Computed values

With SCAN, we obtain for MgYLa₂O (space group No. 123) a mean density of states in a window of roughly ±0.2 eV centred on E_F of 0.827 states/eV per atom.
With HLE17, we obtain for CoBi2O6 (space group P-31m) (+2.4% uniaxial strain along [0001], other dimensions held) a total magnetic moment per atom of 0.3 μB per atom.
Calculations on CrGaNbVO₈ (space group No. 8) with DFT-HSE06 yield a volume per atom of 12 Å^3/atom.
With DFT-r2SCAN, we obtain for vacancy-ordered double perovskite Rb2SnCl6 (space group Fm-3m) (-1% uniaxial strain along [001]) a volume per atom of 29 Å^3/atom. In the lab, unstrained Rb2SnCl6 (Fm-3m) shows a volume of 28.94 Å³/atom (diffraction).